Simulation summary

At the DFT-HSE06 level, SiC (P-6m2) (-1.5% biaxial strain in the (0001) plane, other dimensions held) shows a computed bandgap of 2.5 eV. In experiments on unstrained SiC (4H, P63mc), the band gap is 3.25 eV (298 K).

According to WC, KLaO2 (potassium lanthanum oxide) (R-3m) has a volume per atom of 18 Å3/atom. Experimentally, it has a volume of 18.49 Å³/atom (diffraction).